DFT results

GGA-PBEsol predicts that ScBi3S6 (space group R-3) has a shear modulus (Hill average) of 15.04 GPa, a Young's modulus (Hill average) of 41.58 GPa, an elastic constant C11 of 78.92 GPa and an elastic constant C12 of 39.79 GPa.

r2SCAN+D3(BJ)-ATM predicts that monoclinic Sn4Au4Cu3Ag (space group C2/m, No. 12) has a formation energy of -0.06 eV/atom.

HSE gives Lu substituting for Y in Y2FePt3Si4 (space group C222) (1 in 6) a density of states within about 0.4 eV of the Fermi level of 0.286 states/eV per atom.

HISS gives orthorhombic Zn3Ir2Ca3 (space group Cmcm, No. 63) a density of states within about 0.4 eV of the Fermi level of 0.299 states/eV per atom.

GGA-PBEsol predicts that a neutral Cd vacancy in MgCd6ZnSe8 (space group I-4m2) (32-atom cell) (remark: doubtful: the moment doesn't fit the electron count, so bands are partly filled on this k-mesh) has a net spin moment of the cell of 0.744 μB and a largest spin moment on one atom of 0.110 μB.

GGA-PBEsol predicts that tetragonal NiPdCo2 (space group I-4m2, No. 119) has a volume of 11.6 Å³/atom.

HSE gives the (100) surface of RhCo8 (space group I4/mmm) (3.7 Å film) (remark: doubtful: it includes the strain energy of another functional's geometry) a surface energy of 2.09 J/m2.

r2SCAN+SOC gives monoclinic Sn3Ge5Si4 (space group Cm, No. 8) a calculated gap between filled and empty levels of 0.000 eV.

GGA-PBEsol gives a free-standing 2D crystal of VHfS2TeSe a work function of 5.22 eV.

GGA-PBEsol gives Ba substituting for La in Sr2La2O5 (space group Cmce) (1 in 8) (remark: doubtful: the moment doesn't fit the electron count, so bands are partly filled on this k-mesh) a calculated widest gap near the Fermi level of 3.458 eV and a calculated gap between filled and empty levels of 0.000 eV.

HSE predicts that the (110) tetragonal ordered In0.5Al0.5P surface (space group I-42d, No. 122) (4.0 Å film) has a calculated band gap of 2.80 eV. In the lab, In0.5Al0.5P (zincblende random alloy, F-43m) shows a smallest direct gap of 2.6 eV (film, low-temperature optical absorption).

GGA-PBEsol predicts that trigonal Co9MoTa2 (space group P-3m1, No. 164) has a formation energy of -0.21 eV/atom.

GGA-PBEsol predicts that As_Te in hexagonal Zr2N2Te (space group P63/mmc, No. 194) (1 in 6) has a density of states within about 0.4 eV of the Fermi level of 0.132 states/eV per atom.

PBEsol+SOC gives Au_P in wurtzite-derived Mg2PN3 (16.7% Au) (remark: doubtful: the moment doesn't fit the electron count, so bands are partly filled on this k-mesh) a net spin moment of the cell of 1.802 μB, a largest spin moment on one atom of 0.400 μB and a largest orbital moment on one atom, in size of 0.098 μB.

PBEsol+SOC predicts that the (010) surface of GdRu2B2 (space group Fddd) (4.4 Å film) has a surface energy of 2.11 J/m2.

HISS+SOC gives a free-standing 2D crystal of orthorhombic GaSBr (space group Pmn21, No. 31) (3 layers) a calculated band gap of 3.95 eV.

HSE predicts that Cd_In (next to 4 As) in monoclinic In5As3S3 (space group Pm, No. 6) (1 in 15) has a calculated gap between filled and empty levels of 0.000 eV.

r²SCAN predicts that H substituting for O (4-fold site) in HfO2 (space group Pca21) (1 in 16) has a net spin moment of the cell of 1 μB and a largest spin moment on one atom of 0.090 μB.

HSE predicts that the (010) surface of SrZrPdTe3 (space group P21/m) (8.2 Å film) has a calculated band gap of 1.19 eV.

HSE predicts that Sn_In in monoclinic InLa3Mg2 (space group C2/m, No. 12) (1 in 4) has a density of states within about 0.4 eV of the Fermi level of 0.743 states/eV per atom.

r2SCAN+D3(BJ) predicts that monoclinic TeAsI (space group P21/m, No. 11) has a mean electron effective mass of 0.24 m_e.

r²SCAN predicts that S substituting for N (site 8 of 8) in Sc5In3N8 (space group P4mm) (3.12% S) has a calculated widest gap near the Fermi level of 0.725 eV and a calculated gap between filled and empty levels of 0.000 eV.

HSEsol predicts that orthorhombic W3NbS6Se2 (space group Imm2, No. 44) (remark: doubtful) has a density of states within about 0.4 eV of the Fermi level of 0.196 states/eV per atom.

sX-LDA gives rhombohedral YNa2KCl6 (space group R3, No. 146) a calculated widest gap near the Fermi level of 6.182 eV and a calculated gap between filled and empty levels of 6.182 eV.

PBEsol+DMFT predicts that the (010) orthorhombic CrMo4W4 surface (space group Fmmm, No. 69) (4.7 Å film) has a largest lasting moment of a d shell in the paramagnet of 0.133 μB, a largest instantaneous moment of a d shell of 1.798 μB and a mass enhancement of the quasiparticles of 1.091.

GAM predicts that the (010) orthorhombic InSnAuSe3 surface (space group Cmcm, No. 63) (13.9 Å film) (remark: doubtful: it includes the strain energy of another functional's geometry) has a surface energy of 0.08 J/m2.

MS-B86bl predicts that the (11-20) trigonal BeSrAsH surface (space group P3m1, No. 156) (9.9 Å film) (remark: doubtful: it includes the strain energy of another functional's geometry) has a surface energy of 0.64 J/m2.

r²SCAN gives monoclinic BiYAl2O6 (space group Cm, No. 8) a volume of 11.6 Å³/atom.

HSE predicts that neutral V_Cu (site 4 of 5) in tetragonal Cu5AgNi (space group I4mm, No. 107) (35-atom cell, from the pure elements) (remark: doubtful: it includes the strain energy of another functional's geometry) has a formation energy of 0.83 eV.

r²SCAN predicts that the (101) surface of Sc3RhAu2 (space group P4/mmm) (9.4 Å film) has a surface energy of 1.56 J/m2.

PBEsol0 predicts that Re_Ta in tetragonal Ta2MgO6 (space group P42/mnm, No. 136) (1 in 8) has a calculated gap between filled and empty levels of 2.072 eV, a net spin moment of the cell of 2 μB and a largest spin moment on one atom of 1.131 μB.

WC predicts that the (010) monoclinic Mg3SeTe2 surface (space group Cc, No. 9) (6.7 Å film) has an electron affinity of 3.01 eV.